## C₁₆H₁₀ZnN₄O₂ (space group P1̄), +2.4% uniaxial strain along [100]
DFT-LDA results
remark: doubtful
hole effective mass (harmonic mean over directions): 4.036 m_0

## CrB-type tantalum monoboride, +1% biaxial strain in the (001) plane
GGA-PBEsol results
density of states N(E) averaged over approximately E_F ± 0.2 eV: 0.216 states/eV per atom
mean Fermi velocity ⟨v_F⟩: 6.602 10⁵ m/s
E(ε) − E(0): 3.895 meV atom⁻¹
average in-plane normal stress (+ tensile, − compressive): 6.044 GPa

## MgAg₂SnS₄ (space group I4̄2m)
WC results
formation energy per atom: -0.5 eV/atom

## LiAgIn₂Se₄ (space group I4̄), +1% biaxial strain in the (100) plane
HSE results
effective mass of electrons: 0.17 m_0

## NbSn₃S₅Se₃ (space group Cm)
r²SCAN results
d_min(Nb–first shell): 2.424 Å
maximum first-shell bond length around niobium: 2.788 Å

## CsCN₅O₂ (space group Cc)
GGA-PBEsol results
remark: doubtful
hole effective mass (harmonic mean over directions): 8.938 m_0

## Ru₂Si (space group Fm3̄m)
PBEsol+DMFT results
maximum long-time d-shell magnetic moment in the paramagnetic phase: 0.192 μ_B
instantaneous d-shell moment (maximum over sites): 1.516 μ_B
quasiparticle mass enhancement: 1.272

## ZrP₁₂ (space group Fm3̄m)
SevenNet-0 (machine-learned potential) results
remark: without LO-TO splitting
highest phonon wavenumber at q = 0 (without LO–TO splitting): 419 cm⁻¹

## Cd2PtSn (space group Cmc21)
MACE-MPA-0 (machine-learned potential) results
atomic volume: 21 A^3/atom

## ZnInSbTe (space group R3m)
DFT-LDA results
formation energy per atom: -0.1 eV/atom

## Zn₂SnPbAs₂Sb₂ (space group Ama2)
PET-OMAD-S (machine-learned potential) results
bulk modulus: 48 GPa

## InGaS₃ (space group R3m)
PET-OMAD-S+D3(BJ) (machine-learned potential) results
atomic volume: 19 A^3/atom

## chalcopyrite silver indium diselenide, +1.6% uniaxial strain along [001]
HSE results
atomic volume: 28 A^3/atom
experiment: unstrained AgInSe2 (I-42d): volume = 27.00 Å³/atom (diffraction)

## C₂₈H₁₈N₂O₂ (space group P2₁/c), at 4.5 GPa
optPBE-vdW results
atomic volume: 8 A^3/atom
experiment: C28H18N2O2 (P21/c) at ambient pressure: volume = 9.75 Å³/atom (296 K, diffraction)

## Ge₅Sn (space group Cmmm)
GGA-PBEsol results
formation energy per atom: 0.2 eV/atom

## C₁₆H₄Cl₄Bi₄ (space group P1̄)
r2SCAN+D3(BJ) results
density of states N(E) averaged over approximately E_F ± 0.4 eV: 0.066 states/eV per atom

## ε1-copper germanide (space group Pmmn), -1% uniaxial strain along [100]
SOGGA11 results
density of states N(E) averaged over approximately E_F ± 0.2 eV: 0.282 states/eV per atom

## nickel monoxide (space group I4/mmm)
r²SCAN results
remark: not the ground state
atomic volume: 9 A^3/atom
experiment: NiO (Fm-3m): volume = 9.11 Å³/atom (diffraction)

## CdI2-type SiS2 (space group P-3m1), at 2 GPa
HSE06+D3 results
atomic volume: 17 A^3/atom
experiment: SiS2 (I-42d) at ambient pressure: volume = 21.34 Å³/atom (diffraction)

## C12H4I4O2S4 (space group P-1)
optPBE-vdW results
atomic volume: 18 A^3/atom
experiment: volume = 17.76 Å³/atom (300 K, diffraction)

## Al₄P₃Sb (space group P4̄m2)
r²SCAN results
remark: doubtful
hole effective mass (harmonic mean over directions): 0.363 m_0

## RbLiWO4 (space group P63), on the lattice of RbLiCrO4
GGA-PBEsol results
bulk modulus: 45 GPa

## GaVSe₄ (space group Pnc2)
GGA-PBEsol results
remark: doubtful: the average over energy may be far from the value at the Fermi level itself, and can even change the other way
density of states N(E) averaged over approximately E_F ± 0.4 eV: 0.580 states/eV per atom

## In₃Al₃P₂As₄ (space group P3m1), +1.5% biaxial strain in the (0001) plane
GGA-PBEsol results
hole effective mass (harmonic mean over directions): 0.131 m_0
E(ε) − E(0): 4.615 meV atom⁻¹
average in-plane normal stress (+ tensile, − compressive): 1.984 GPa

## MgMn₂NbO₆ (space group P1)
PBEsol+U results
net magnetic moment μ: 0.1 μB per atom

## Co₃Pd₂ (space group P3̄m1)
DFT-LDA results
net magnetic moment μ: 0.0 μB per atom

## CdSnSTe (space group P2₁/m), on the lattice of PbSnSTe
GGA-PBEsol results
remark: doubtful: the gap is so narrow that the bands may be crossed or inverted
computed minimum direct band gap: 0.130 eV

## IrAlCl₆ (space group C2/m)
rev-vdW-DF2 results
formation energy per atom: -1.2 eV/atom

## VPd₅Te (space group P4/mmm), -0.75% uniaxial strain along [001]
GGA-PBEsol results
net magnetic moment μ: 0.0 μB per atom

## Ba4SbTe2I (space group P2)
GGA-PBEsol results
remark: doubtful: it relaxed to a cell whose proportions differ from the given one's by over 8%
computed energy band gap: 0.4 eV

## MnAu8Cu2 (space group C2/m)
HSE results
computed energy band gap: 0.0 eV

## CuZnGa₂ (space group Cmcm), -3% biaxial strain in the (010) plane
r²SCAN results
lattice constant a: 3.705 Å
unit-cell parameter b: 8.838 Å
lattice constant c: 7.211 Å
crystallographic density D_x: 7.549 g/cm³
mean nearest-neighbor separation: 2.478 Å
d_min(Cu–first shell): 2.469 Å